Simulation summary

1. (0 0 1) MnCoPt$_2$Ni$_2$ surface (space group P2/m), 12.7 Å slab: HISS DOS within ~0.2 eV of E$_F$ 0.176 states/eV per atom, spin polarization near the Fermi level 3.78 %, largest atomic spin magnetic moment 4.109 μB
2. TiPtSO$_3$ (space group Cm): HSEsol computed energy gap 0.00 eV
3. (0 0 1) Hf$_5$Bi$_4$ surface (space group I4/m), 3.8 Å slab: DFT (PBEsol) DOS within ~0.2 eV of E$_F$ 1.194 states/eV per atom
4. CsI$_2$F (space group P4/mmm): DFT (r2SCAN) atomic volume 38.8 A^3/atom
5. IrRh4 (space group I4/m): hybrid DFT (HSE06) DOS within ~0.2 eV of E$_F$ 0.926 states/eV per atom
6. Rh4NiPt3Ge4 (space group P-43m): hybrid DFT (HSE06) bulk modulus K 203 GPa
7. (10$\bar{1}$0) Y$_3$ZnGa$_2$ surface (space group P$\bar{3}$m1), 8.6 Å slab: hybrid DFT (HSE06) (remark: doubtful: it includes the strain energy of another functional's geometry) surface energy per unit area 1.21 J/m^2
8. Sc$_3$Au$_2$CuZn$_3$ (space group P31m), neutral antisite scandium on the gold sublattice, 27-atom supercell: hybrid DFT (HSE06) DOS within ~0.4 eV of E$_F$ 0.516 states/eV per atom
9. Ca4AuSnN2 (space group Amm2): DFT (PBEsol) heat of formation -0.82 eV per atom
10. Ba₂MnO₆W (space group I4/mmm), substitutional molybdenum on the tungsten site (MoW), 1-in-4 replacement: mBEEF (remark: not the ground state; doubtful: it includes the strain energy of another functional's geometry) substitutional energy 1.34 eV
11. Rb6AsBi (space group P-6m2): DFT (r2SCAN) computed energy gap 0.15 eV
12. MgScNi (space group P31m), copper at the nickel position (9-fold site), sublattice concentration 1/9: mBEEF (remark: doubtful: it includes the strain energy of another functional's geometry) substitutional energy 0.26 eV
13. Ta$_3$Ti$_2$C$_5$ (space group R$\bar{3}$m), niobium at the titanium position, 25% Nb substitution: r2SCAN+SOC DOS within ~0.4 eV of E$_F$ 0.289 states/eV per atom
14. Mo$_3$VS$_5$Se$_3$ (space group P3m1), neutral antisite sulfur on the molybdenum sublattice (site 1 of 3), 36 atoms per supercell, pure elements as reference: HSE06+D3(BJ) (remark: doubtful: it includes the strain energy of another functional's geometry) energy of formation 6.31 eV
15. triiron boride (Fe$_3$B) (space group Pnma), (0 1 0) surface plane, 16.3 Å slab: DFT (r2SCAN) (remark: doubtful) surface energy per unit area 2.98 J/m^2
16. zinc diarsenide (ZnAs$_2$) (space group P2$_1$/c): DFT (r2SCAN) cell length a 9.266 Å, unit-cell parameter b 7.700 Å, unit cell dimension c 8.025 Å, conventional-cell β 102.5 deg; vs observed: a = 9.287, b = 7.691, c = 8.01 Å (X-ray diffraction, on the paper's own axes)
17. ordered inverse spinel zinc orthotitanate, boron at the zinc position (4-fold site), sublattice concentration 1/8: DFT (PBEsol) total spin moment per cell 0.957 μB, largest atomic spin magnetic moment 0.190 μB
18. Ti$_2$CoNi$_2$Si$_4$ (space group P3m1), neutral antisite nickel on the cobalt sublattice, 36 atoms per supercell, pure elements as reference: hybrid DFT (HSE06) (remark: doubtful: it includes the strain energy of another functional's geometry) energy of formation -0.69 eV
19. (1 1 0) Na$_5$Cl$_4$Br surface (space group C2/m), 3.8 Å slab: v2-sregTM computed energy gap 4.41 eV
20. La$_2$Al$_2$Ge (space group Cmcm), neutral germanium self-interstitial, 30 atoms per supercell, pure elements as reference: SOGGA (remark: doubtful: it includes the strain energy of another functional's geometry) energy of formation 0.96 eV
21. Ti2WMn3 (space group P4/mmm), neutral Mn vacancy (8-fold site), 24-atom cell: DFT (r2SCAN) DOS within ~0.4 eV of E$_F$ 0.576 states/eV per atom, spin polarization near the Fermi level -31.04 %, total spin moment per cell 1.634 μB, largest atomic spin magnetic moment 2.612 μB
22. CaSiF6 (space group Fm-3m), neutral Si vacancy, 32-atom cell, from the pure elements: MACE-MPA-0 (machine-learned potential) energy of formation 21.15 eV
23. Sc$_3$Te$_2$Se$_2$ (space group P$\bar{1}$), yttrium at the scandium position (next to 3 Se and 3 Te), sublattice concentration 1/12: DFT (r2SCAN) DOS within ~0.4 eV of E$_F$ 0.360 states/eV per atom
24. HfZrS$_2$Te$_2$ (space group C2/m), 2D form, 1 layer thick: SevenNet-0 (machine-learned potential) (remark: doubtful: it includes the strain energy of another functional's geometry) heat of formation -1.18 eV per atom